AgRb2Sb (Cmcm)
functional: PBEsol
remark: doubtful
mean electronic relative permittivity: 7.042
long-wavelength refractive index (mean over directions): 2.654

Se8Si2TaY (I-4m2)
functional: MS0
hole mass (harmonic mean over directions): 0.939 m_e

Pd3Au (I4/mmm)
functional: MACE-MPA-0 (machine-learned potential)
energy of formation: -0.05 eV/atom

InRh2Ta2 (I4/mmm)
functional: optPBE-vdW
density of states within about 0.4 eV of the Fermi level: 0.683 states/eV per atom

AsZr (R3m)
functional: r2SCAN
lattice constant a: 3.783 Å
lattice constant c: 19.83 Å
density: 6.736 g/cm³
mean distance to the nearest neighbour: 2.704 Å

Ge2Ni (Fm-3m)
functional: optPBE-vdW
calculated band gap: 0.00 eV

Mg2Y (I4/mmm)
functional: LDA
volume: 24.3 Å³/atom
measured: Mg2Y (P63/mmc): volume = 25.65 Å³/atom (diffraction)

Cd5OSe4 (I-4m2)
functional: PET-OMAD-S (machine-learned potential)
shear modulus (Hill average): 13.75 GPa
Young's modulus (Hill average): 38.23 GPa
elastic constant C11: 87.89 GPa
elastic constant C12: 42.53 GPa
elastic constant C13: 51.93 GPa
elastic constant C33: 61.02 GPa

MgZn3Se4 (Pm)
functional: vdW-DF3-opt1
calculated smallest direct gap: 1.500 eV

PbPtS3Te (P3m1)
functional: rVV10
volume: 24.6 Å³/atom

AuO2Rh (P6_3/mmc)
functional: PBEsol
volume: 12.5 Å³/atom

4H-CSi (P6_3mc), pressure: 10 GPa
functional: r2SCAN
remark: without LO-TO splitting
top optical phonon: 969 cm-1
measured: CSi (3-layer polytype, F-43m) at ambient pressure: highest zone-centre phonon = 795 cm⁻¹ (Raman)

B2NP (Pmc2_1), biaxial ε_∥ = -2.4%, (100) plane
functional: HSE06
calculated smallest direct gap: 1.679 eV

Ir3LiTi2 (P4/mmm)
functional: PBEsol
volume: 13.7 Å³/atom

As2Ba (P2_1/m)
functional: LDA
density of states within about 0.2 eV of the Fermi level: 0.180 states/eV per atom

Mg3S3TeZn (Pm)
functional: rMS-RPBEl
remark: doubtful: the cell isn't fully relaxed
energy of formation: -1.13 eV/atom

GeO10Si3Sr2 (P-1), using the Ca2Si3GeO10 cell parameters
functional: DD-r²SCANH
calculated smallest direct gap: 8.490 eV

AgAs2LiSr2 (P-6m2)
functional: BEEF-vdW
remark: without LO-TO splitting
top optical phonon: 292 cm-1

KMgRbSe4Zn2 (Cm)
functional: SevenNet-l3i5 (machine-learned potential)
energy of formation: -1.03 eV/atom

GeHf2O8Sn (I-4m2)
functional: PBEsol
energy of formation: -2.50 eV/atom

CdCsLaTe3 (Cmcm)
functional: LDA
remark: doubtful: it includes the strain energy of another functional's geometry
energy of formation: -1.10 eV/atom

BaCdSe4Sn2 (C2/m), using the PbCdSn2Se4 cell parameters
functional: HSE06
calculated smallest direct gap: 1.495 eV

VBiO5 (C2/c), +1.5% biaxial strain in the (001) plane, other dimensions held
functional: HSE06
calculated smallest direct gap: 2.255 eV

In7PSb6 (I-4m2)
functional: r2SCAN
density: 5.501 g/cm³
mean distance to the nearest neighbour: 2.788 Å
lattice constant a: 4.584 Å
lattice constant c: 44.98 Å
mean distance from the In site to its 4 nearest neighbours: 2.800 Å

In2Se4Sr (I422)
functional: HSE06
calculated band gap: 2.61 eV

S3SnSr2 (C2/c)
functional: r2SCAN
volume: 27.0 Å³/atom

Zr2NbRuN4 (Pmm2)
functional: PET-OMat-S (machine-learned potential)
volume: 11.8 Å³/atom

Br4CsH2Rb (I422)
functional: r2SCAN
remark: doubtful
hole mass (harmonic mean over directions): 1.228 m_e

GePb2Sn (Pmm2), pressure: 1.5 GPa
functional: mBEEF
calculated band gap: 0.00 eV

LaHfNbO6 (P-31c)
functional: r²SCAN-L
remark: doubtful
mean electron mass: 3.63 m_e

MgTe (F-43m), -1.2% [001] uniaxial strain
functional: PBEsol on HSE06 bands+SOC
electron mobility at 300 K (mean over directions): 435.1 cm²/(V s)
electron mobility at 300 K (along the stress): 431.9 cm²/(V s)
electron mobility at 300 K (across the stress, on average): 436.7 cm²/(V s)
hole mobility at 300 K (mean over directions): 33.41 cm²/(V s)
hole mobility at 300 K (along the stress): 36.63 cm²/(V s)
hole mobility at 300 K (across the stress, on average): 31.79 cm²/(V s)

La2OTeS (Ima2)
functional: r²SCAN+D3(BJ)
mean electron mass: 0.46 m_e